| compound | space group | case | method | remark | result | experimental value |
|---|---|---|---|---|---|---|
| TiNiSi2 | Pmn21 | (100) surface, 7.6 Å film | DFT (LDA) | - | E_surf 1.78 J m-2 | - |
| BiSb3Se6 | - | sheet | DFT-PBEsol | - | EA 4.98 eV | - |
| SnSi4Ge5 | Cm, No. 8 | neutral Ge-site vacancy (site 5 of 5), 30-atom supercell, elemental reference states | SevenNet-l3i5 (machine-learned potential) | - | formation energy E_f 1.43 eV | - |
| InAlN2 | I-42d, No. 122 | neutral N-site vacancy, supercell size: 32 atoms | DFT-PBE | doubtful | net spin magnetic moment per cell 0.092 μ_B; maximum site-projected spin moment 0.016 μ_B | - |
| SrCaZr2Nb4O16 | C2, No. 5 | - | DFT (LDA) | - | electron band mass 1.14 m_0 | - |
| wurtzite cadmium(II) telluride | P6_3mc, No. 186 | (10-10) surface, 4.0 Å thick film | PBEsol+D3(BJ) | - | EA 3.77 eV | CdTe (zinc blende, F-43m): electron affinity 4.28 eV (300 K) |
| AgAlS2 (silver thioaluminate) | P3m1, No. 156 | (11-20) surface, 15.7 Å thick film | DFT (r2SCAN) | - | calculated bandgap 2.00 eV | bulk AgAlS2 (I-42d): band gap 3.13 eV (single crystal, room-temperature gap) |
| hexagonal perovskite rubidium nickel trichloride | - | - | DFT-PBE | - | V/N 26.2 Å3/atom | volume 24.74 Å³/atom (diffraction) |
| YScO3 | R3c | (11-20) surface, 11.1 Å film | DFT-PBEsol | - | calculated smallest direct gap 3.704 eV | - |
| In3GaP4 | P1, No. 1 | - | hybrid DFT (HSE06) | - | calculated maximum bandgap in the neighbourhood of the Fermi energy 1.594 eV; calculated energy gap between occupied and unoccupied states 1.594 eV | In0.75Ga0.25P (P63mc): band gap 1.6 eV (nanostructure, 10 K, photoluminescence assigned to band-to-band emission) |
| NbWS3Se | - | neutral W-site vacancy in a sheet, supercell size: 36 atoms | DFT (LDA) | doubtful | E_vac − E_F 6.01 eV | - |
| Sn3SiO8 | Immm, No. 71 | - | DFT (LDA) | - | cell parameter a 6.138 angstrom; lattice parameter b 6.515 angstrom; cell parameter along the c axis 6.499 angstrom; mass density 6.545 g/cm3; mean nearest-neighbour distance 1.891 angstrom; average distance between Si and its 6 nearest neighbours 1.831 angstrom | - |
| Ga2NP | R3m | (11-20) surface, 3.5 Å film | DFT-PBEsol | - | mean nearest-neighbour distance 1.961 angstrom; vertical distance between the film's topmost and bottommost nuclei 2.666 angstrom; shortest interatomic distance d_min 1.846 angstrom | - |
| HfZrP2Cl2 | Pm, No. 6 | - | PBE+D3(BJ) | - | electron band mass 1.00 m_0 | - |
| GaAl2SbAs2 | P3m1, No. 156 | (11-20) surface, 8.4 Å thick film | rev-vdW-DF2 | - | EA 4.19 eV | - |
| Nb2RuPt | P4/mmm | neutral Ru-on-Nb antisite, 32-atom cell, from the pure elements | DFT-PBEsol | - | formation energy E_f 0.05 eV | - |
| LaNbN2Cl2 | R3m | - | PBE+D3(BJ) | - | V/N 18.8 Å3/atom | - |
| IrPd | P4/mmm, No. 123 | (110) surface, 9.7 Å thick film | DFT-PBE | - | mean nearest-neighbour distance 2.679 angstrom; vertical distance between the film's topmost and bottommost nuclei 7.896 angstrom; shortest interatomic distance d_min 2.611 angstrom | - |
| LiFeP | P4/nmm | Ni substituting for Fe, 1 in 8 | revTPSS | - | density of electronic states g(E) within roughly 0.4 eV on either side of the Fermi level 0.368 states/eV per atom | - |
| Ge3Si3P4As2 | - | S substituting for As (next to 2 Ge and 1 Si) in a sheet, 16.7% S | DFT-PBEsol | doubtful: the k-mesh, or the interpolation on it, may be too coarse | calculated maximum bandgap in the neighbourhood of the Fermi energy 1.320 eV | - |
| Si2Ge2H | - | 2D sheet, H → Cl in the outermost H layer | DFT (LDA) | - | calculated bandgap 0.49 eV | - |
| NaCuAs | P63/mmc | neutral As vacancy, 24-atom cell | DFT (r2SCAN) | doubtful | density of electronic states g(E) within roughly 0.4 eV on either side of the Fermi level 0.389 states/eV per atom | - |
| SnGe2N4 | Cc, No. 9 | - | hybrid DFT (HSE06) | - | calculated maximum bandgap in the neighbourhood of the Fermi energy 2.255 eV; calculated energy gap between occupied and unoccupied states 2.255 eV | - |
| CdZnTe2 | R3m, No. 160 | (11-20) surface, 4.5 Å thick film | HSE06@PBE | - | ionisation energy 5.92 eV | - |